Calculated properties

compound & symmetry & case & functional & computed band gap [eV] & experimental value \\
\hline
ZrPtS4 & C2/m & - & rVV10 & 0.38 & - \\
molybdenum mononitride (MoN) & P63/mmc & +1.6% uniaxial strain along [0001] & RPBE & 0.00 & unstrained MoN (P63mc): band gap = 0 eV (a metal, no gap) \\